Calculations on LaYO₄ (space group Cm) with r²SCAN0 yield a calculated band gap of 6.50 eV.
With DFT (r2SCAN), we obtain for Sc2GeTe4 (space group C2/m) a volume of 29.9 Å³ per atom.
Calculations on Pt₂Nb (space group Immm) with DFT (PBEsol) yield a bulk modulus of 274 GPa.
With r²SCAN+DMFT at 600 K, paramagnetic, we obtain for VO (space group Pmmn) (double counting: following, kelvin: 600) a paramagnet's gap by DMFT of 2.5 eV, a paramagnet's largest lasting local moment along one axis by DMFT of 2.86 μB and a largest instantaneous local moment along one axis by DMFT of 2.94 μB.
With DFT (r2SCAN), we obtain for Ti₄PN₃ (space group P6₃/mmc) a bulk modulus of 247 GPa.
When ZnAs (Pbca) is measured, the band gap is 0.9 eV (diffuse reflectance). With hybrid DFT (HSE06), we obtain for orthorhombic zinc monoarsenide a calculated band gap of 0.91 eV.
Calculations on ReOs3Si4 (space group R3) with the Boltzmann equation for a metal (on r²SCAN's electron-phonon coupling, with PBEsol's spin-orbit correction) yield a mean free path of electrons at 300 K in r2SCAN, with any correction for spin-orbit coupling of 3.0 nm, a phonon-limited resistivity at 300 K in r2SCAN, with any correction for spin-orbit coupling of 92.79 μΩ cm, a resistivity at 300 K of a square wire 8 nm wide in r2SCAN, with any correction for spin-orbit coupling of 114.4 μΩ cm, a Drude lifetime of the electrons at 300 K of 10.3 fs, a ratio of the highest to the lowest resistivity by direction in r2SCAN, with any correction for spin-orbit coupling of 1.05 and a phonon-limited resistivity at 300 K along the best direction in r2SCAN, with any correction for spin-orbit coupling of 90.12 μΩ cm.
With r²SCAN+rVV10, we obtain for SnIn₅Sb₃Te (space group P1) a density of 5.60 g/cm³, an energy above competing phases of 10 meV/atom and a cohesive energy of 2.96 eV/atom.
Calculations on Sn₂Pd₃Sb (space group Cmcm) with r²SCAN+rVV10 yield a formation energy of -0.49 eV per atom.
Calculations on Pd₃Ru₃Ta₂ (space group Pmmm) with DFT (r2SCAN) yield a density of 13.84 g/cm³, an energy above competing phases of 52 meV/atom, a cohesive energy of 6.19 eV/atom and a states at Fermi level of 0.61 per eV per atom.
Calculations on high-temperature clinoenstatite (magnesium metasilicate) (space group C2/c) with strained cells' levels (r²SCAN, without spin-orbit coupling) yield an electrons' deformation potential of 4.7 eV.
Calculations on HgAg₂GeSe₂S₂ (space group Pmn2₁) with hybrid DFT (HSE06) yield a volume of 25.0 Å³ per atom.
With a learned potential, harmonic, on a structure that the potential relaxed and DFT didn't, we obtain for ordered Sr₀.₈Ca₀.₂O (space group R3̄m) a lowest optical phonon at Γ (negative if imaginary) by a learned potential of 73 cm⁻¹, a highest phonon at Γ without the LO shift by a learned potential of 497 cm⁻¹, a lowest phonon among the waves that double the cell (negative if imaginary) by a learned potential of 40 cm⁻¹, a most imaginary phonon (negative, or 0 if there is none) by a learned potential of 0 cm⁻¹, a top of the phonon spectrum by a learned potential of 536 cm⁻¹ and a mean phonon frequency by a learned potential of 241 cm⁻¹.
With HSE06+TS (on r²SCAN+rVV10's structures), we obtain for HfSe₃ (hafnium triselenide) (space group P2₁/m) (scheme: MBD-FI, parts: layers) an exfoliation energy in HSE06+TS of 24.7 meV/Å².
With DFT (r2SCAN), we obtain for the (001) surface of Zr4Zn2O (space group P4/mmm) a surface energy of 1.69 J/m².
With DFT (r2SCAN), we obtain for SnAl₃La₂ (space group P6/mmm) a ratio of the second-greatest to the greatest of the three principal plasma energies of 1, a share of sunlight that a flat surface absorbs of 48 %, a transmittance of daylight through a film 200 nm thick of 0.00 %, a plasmonic quality −ε1/ε2 at 555 nm of 0.00, a reflectance at 555 nm of 46 % and a contrast of the reflectance between polarisations at 555 nm of 0 points.